Calculated properties

delafossite AgAlO2 (R-3m, no. 166), -1.2% [0001] uniaxial strain by PET-OMat-S (machine-learned potential) => softest optical mode frequency at q = 0 (negative if unstable) 103.0 cm⁻¹
BiSbSe3, sheet, +2% biaxial strain in its plane by hybrid DFT (HSE06) => theoretical smallest valence-to-conduction band gap at the same k-point 1.434 eV
ErP2 (P6/mmm, no. 191) by DFT-PBEsol => mean atomic volume 18 Å³/atom
face-centered cubic Ru by DFT-PBEsol => length of lattice vector a 3.767 Å, density 12.56 g/cm^3, avg. NN distance r_NN 2.664 Å [observed: Ru (P63/mmc): density = 12.2 g/cm³ (at STP)]
NbMo3S8 (Imm2, no. 44) by PBE+D3(BJ) => mean atomic volume 18 Å³/atom
AuVF6 (P4_2/mcm, no. 132) by DFT (r2SCAN) => maximum site-projected spin moment 0.000 Bohr magnetons
Pb3Sn2Se2Te3 (I4mm, no. 107), +3% [110] uniaxial strain by DFT-PBE => E(ε) − E(0) 8.364 meV atom⁻¹, axial stress under uniaxial loading (tensile positive) 2.597 GPa
body-centered cubic Ba by optB88-vdW => mean atomic volume 62 Å³/atom [observed: volume = 63.44 Å³/atom (300 K, diffraction)]
La2NiSnO6 (P2_1/c, no. 14), (001) plane strained biaxially by +1.5% by PBE+U => maximum site-projected spin moment 1.735 Bohr magnetons
WNi2Al (Fm-3m, no. 225), P = 4 GPa by DFT-PBEsol (remark: without LO-TO splitting) => highest Γ-point phonon frequency 320 cm⁻¹
RuCoPtSi6 (P3m1, no. 156) by PET-OMat-S (machine-learned potential) => bulk elastic modulus 156 GPa
ordered GaTe0.5Se0.5 (P3m1, no. 156) by rev-vdW-DF2 (remark: doubtful: the gap is so narrow that the bands may be inverted) => electron effective mass 0.06 mₑ